Simulation summary

| crystal | symmetry | case | method | result | experimental value |
|---|---|---|---|---|---|
| D022 NbGa3 | - | uniaxially strained by +1.6% along [001] | HSEsol | volume 15.5 Å³/atom | unstrained NbGa3 (I4/mmm): volume = 15.65 Å³/atom (293 K, diffraction) |
| SnS2 | Pbcn | - | r²SCAN | volume 22.5 Å³/atom | - |
| BaNi3Zn2 | P6/mmm | - | GGA-PBEsol | resistivity times mean free path, ρλ (in the basal plane) 25.77 10⁻¹⁶ Ω m²; resistivity times mean free path, ρλ (along c) 7.991 10⁻¹⁶ Ω m²; Poisson's ratio (Hill average) 0.289; longitudinal speed of sound in a polycrystal 4.614 km/s; transverse speed of sound in a polycrystal 2.511 km/s; elastic Debye temperature 332.9 K | - |
| V4FeMo3 | Fmmm | - | GGA-PBEsol | elastic Debye temperature 468.9 K | - |
| FePt3B2 | Fmm2 | - | r2SCAN-L | net magnetic moment 0.46 μB/atom | - |
| InSiCN | P3m1 | - | PBEsol+D3(BJ) | theoretical band gap 1.54 eV | - |
| Sc6Zn2Al3In | I4mm | - | PET-MAD-S 1.6 (machine-learned potential) | transverse speed of sound in a polycrystal 3.161 km/s; elastic Debye temperature 388.0 K | - |
| Na6OTe2 | P-3m1 | - | PBEsol+D4 | volume 22.7 Å³/atom | - |